In the lab, ZnWO4 (P2/c) shows a formation enthalpy of -1231 kJ/mol (298 K, Kubaschewski's thermochemical tables). Within DFT (PBE), sanmartinite (zinc tungstate) is found to have a heat of formation of -1.9 eV/atom. The (11-20) face of Al2NP (space group #166) (6.3 Å thick layer) was studied in r2SCAN meta-GGA, where its work function φ equals 4.4 eV. Arsenic on the carbon site (AsC) in 3C-silicon carbide (space group #216) (site fraction 1/27) was studied in DFT-LDA (remark: doubtful), where its total spin magnetic moment of the cell equals 0.002 μ_B and its highest spin magnetic moment among all atomic sites equals 0.000 μ_B. The (010) face of ordered In0.5Ga0.5As0.5Sb0.5 (space group #25) (6.6 Å thick layer) was studied in DFT (PBE), where its surface formation energy equals 0.4 J/m². Within r2SCAN meta-GGA, CsGeBr2Cl (space group #8) is found to have a mean atomic volume of 35 Å3/atom. Within PBE0@PBE, a neutral nitrogen vacancy (VN) in LiSiNO (space group #29) (calculated in a cell of 32 atoms) is found to have a calculated ε(lowest unoccupied) − ε(highest occupied) of 2.344 eV, a total spin magnetic moment of the cell of 1 μ_B and a highest spin magnetic moment among all atomic sites of 0.170 μ_B. ordered PtGe0.5Si0.5 (space group #6) was studied in r2SCAN meta-GGA, where its average DOS within approximately ±0.4 eV of the Fermi level equals 0.251 states/eV per atom. The (100) surface of CoNiSi4 (space group P4/nmm) (5.6 Å film) was studied in DFT (PBEsol), where its calculated band-gap energy equals 0.0 eV.